{"formula": "2H-SnS2", "sg": "P-3m1", "xc": "GW (G0W0 from LDA)", "calculated smallest direct gap [eV]": 2.511, "experiment": "smallest direct gap = 2.88 eV (CdI2 type, single crystal, forbidden direct transitions, optical absorption)"}
{"formula": "fluorite-type Ga₂Pt", "sg": "No. 225", "case": "-2% (110) biaxial strain", "xc": "DFT-PBEsol", "volume [Å³ per atom]": 17.0, "experiment": "unstrained Ga2Pt (Fm-3m): volume = 17.21 Å³/atom (diffraction)"}
{"formula": "Ca4SO3", "sg": "Pm-3m", "xc": "DFT-PBE", "mean electronic relative permittivity": 4.300, "long-wavelength refractive index (mean over directions)": 2.074, "birefringence (extraordinary less ordinary index)": 0.000}
{"formula": "NaMgAs", "sg": "P4/nmm", "case": "-1% biaxial strain in the (001) plane", "xc": "DFT-PBEsol", "strain normal to the (001) plane [%]": 0.593}
{"formula": "zinc blende HgTe", "case": "under an applied pressure of 4 GPa", "xc": "DFT-PBEsol", "remark": "without LO-TO splitting", "top optical phonon [cm⁻¹]": 132, "experiment": "HgTe (zinc blende, F-43m): highest zone-centre phonon = 116 cm⁻¹ (film, 1.5 K, resonant Raman scattering)"}
{"formula": "ordered Sn₀.₁₂₅Si₀.₈₇₅", "sg": "No. 160", "xc": "DFT-PBEsol", "shear modulus (Hill average) [GPa]": 46.75, "Young's modulus (Hill average) [GPa]": 117.8, "elastic constant C11 [GPa]": 144.8, "elastic constant C12 [GPa]": 54.78, "elastic constant C13 [GPa]": 42.03, "elastic constant C33 [GPa]": 170.6}
{"formula": "zinc blende ZnSe", "case": "+2% biaxial strain in (001), no Poisson relaxation", "xc": "DFT-PBE", "energy relative to the unstrained cell [meV/atom]": 6.609, "mean in-plane stress, positive in tension [GPa]": 2.292}
{"formula": "ordered Mg₀.₅Cd₀.₅Se", "sg": "No. 156", "xc": "GLLB-SC", "hole mass (harmonic mean over directions) [m_e]": 0.467}
{"formula": "B2 RuAl", "sg": "Pm-3m", "case": "at 12 GPa", "xc": "DFT-PBEsol", "density of states within about 0.2 eV of the Fermi level [states/eV per atom]": 0.721, "mean Fermi velocity [10⁵ m/s]": 6.021, "shear modulus (Hill average) [GPa]": 135.9, "Young's modulus (Hill average) [GPa]": 349.5, "elastic constant C11 [GPa]": 411.8, "elastic constant C12 [GPa]": 201.7, "experiment": "RuAl (Pm-3m) at ambient pressure: shear modulus = 106 GPa (polycrystal, experimental column of Table 8), Young's modulus = 271 GPa (polycrystal, experimental column of Table 8)"}
{"formula": "LuInO3", "sg": "R-3c", "xc": "DFT-PBEsol", "remark": "without LO-TO splitting", "top optical phonon [cm⁻¹]": 599}
{"formula": "MgLaBN", "sg": "No. 129", "xc": "hybrid DFT (HSE06)", "calculated band gap [eV]": 0.00}
{"formula": "rock salt CaS", "sg": "No. 225", "case": "-1.5% (001) biaxial strain", "xc": "DFT-PBE", "remark": "doubtful", "mean electron mass [electron masses]": 0.41}
{"formula": "zinc blende BeSe", "sg": "No. 216", "xc": "DFT (r2SCAN)", "mean electron mass [electron masses]": 0.35}
{"formula": "stishovite (SiO₂)", "sg": "No. 136", "xc": "GLLB-SC", "calculated smallest direct gap [eV]": 8.640, "experiment": "optical gap = 8.75 eV (single crystal, 290 K, optical absorption threshold)"}
{"formula": "Al₂InN₃", "sg": "No. 156", "case": "-1.5% (0001) biaxial strain", "xc": "hybrid DFT (HSE06)", "calculated smallest direct gap [eV]": 2.274}
{"formula": "CaCu5-type Cu₅La", "sg": "No. 191", "xc": "DFT-PBEsol", "volume [Å³ per atom]": 15.2}
{"formula": "RuTi", "sg": "No. 166", "xc": "PET-OMAD-S (machine-learned potential)", "bulk modulus [GPa]": 206}
{"formula": "CuAu-ordered Ga₀.₅Al₀.₅N", "xc": "LAK", "calculated band gap [eV]": 3.63}
{"formula": "rock-salt YS", "sg": "Fm-3m", "case": "+2% uniaxial strain along [110], other dimensions held", "xc": "DFT-PBEsol", "density of states within about 0.2 eV of the Fermi level [states/eV per atom]": 0.449, "mean Fermi velocity [10⁵ m/s]": 8.738, "Drude plasma energy (mean over directions) [eV]": 6.835, "resistivity times mean free path, ρλ (mean over directions) [10⁻¹⁶ Ω m²]": 9.967, "energy relative to the unstrained cell [meV/atom]": 3.850, "uniaxial stress, positive in tension [GPa]": 3.043}
{"formula": "NbP₂", "sg": "No. 12", "xc": "PET-OMAD-S (machine-learned potential)", "energy of formation [eV per atom]": -0.79}
{"formula": "MgPd", "sg": "No. 221", "case": "at the lattice parameters of PdIn", "xc": "DFT-PBEsol", "mean distance to the nearest neighbour [Å]": 2.812, "mean distance from the Mg site to its 8 nearest neighbours [Å]": 2.812}
{"formula": "zinc blende CdTe", "sg": "No. 216", "case": "under an applied pressure of 3 GPa", "xc": "GW (G0W0 from PBEsol)", "calculated band gap [eV]": 1.62, "experiment": "CdTe (β, F-43m) at ambient pressure: band gap = 1.44 eV (300 K)"}
{"formula": "wurtzite BN", "xc": "GW (G0W0 from PBE)", "calculated band gap [eV]": 6.72, "experiment": "BN (phase not stated): band gap = 6.4 eV (300 K, indirect)"}
{"formula": "NaCl-type BaS", "xc": "optB88-vdW", "mean electron mass [electron masses]": 0.43}
{"formula": "wurtzite GeC", "case": "under an applied pressure of 3 GPa", "xc": "DFT-PBEsol", "hole mass (harmonic mean over directions) [m_e]": 0.465}
{"formula": "BaSe", "sg": "No. 225", "case": "at the lattice parameters of PbSe", "xc": "DFT (LDA)", "calculated smallest direct gap [eV]": 1.133, "experiment": "unstrained BaSe (NaCl type, Fm-3m): smallest direct gap = 3.66 eV (single crystal, 2 K, direct gap at X point)"}
{"formula": "Al₅TaNbTi", "sg": "No. 123", "xc": "DFT-PBE", "volume [Å³ per atom]": 16.4}
{"formula": "β-La", "xc": "DFT-PBE", "remark": "doubtful", "mean linear thermal expansion coefficient at 300 K [10⁻⁶/K]": 6.457, "mean Grüneisen parameter at 300 K": 0.418, "experiment": "La (P63/mmc): linear thermal expansion coefficient = 5.1 10⁻⁶/K (273 to 373 K), Grüneisen parameter = 1 (approximate)"}
{"formula": "Li₃Sb", "sg": "No. 225", "case": "-1.6% strain applied along the [110] axis", "xc": "DFT-PBEsol", "density [g/cm³]": 3.504, "mean distance to the nearest neighbour [Å]": 2.791, "shortest distance from Sb to its first shell of neighbours [Å]": 2.790, "longest distance from Sb to its first shell of neighbours [Å]": 2.810, "mean transverse strain [%]": 0.322, "experiment": "unstrained Li3Sb (β, BiF3 type, Fm-3m): density = 3.34 g/cm³ (X-ray density)"}
{"formula": "AuCuIn", "sg": "F-43m", "xc": "PET-OMat-S (machine-learned potential)", "elastic constant C11 [GPa]": 69.78, "elastic constant C12 [GPa]": 80.02, "elastic constant C44 [GPa]": -4.13}
{"formula": "rock-salt TiN", "sg": "Fm-3m", "case": "+2.4% uniaxial strain along [111]", "xc": "RPBE", "density of states within about 0.2 eV of the Fermi level [states/eV per atom]": 0.413, "mean Fermi velocity [10⁵ m/s]": 7.122, "Drude plasma energy (mean over directions) [eV]": 7.780, "Drude plasma energy (in the basal plane) [eV]": 7.886, "Drude plasma energy (along c) [eV]": 7.564, "resistivity times mean free path, ρλ (mean over directions) [10⁻¹⁶ Ω m²]": 5.991, "experiment": "unstrained TiN (Fm-3m): plasma energy = 7 eV"}
{"formula": "In", "sg": "I4/mmm", "case": "+1.5% biaxial strain in the (110) plane, other dimensions held", "xc": "DFT-PBE", "remark": "doubtful", "energy relative to the unstrained cell [meV/atom]": 4.228}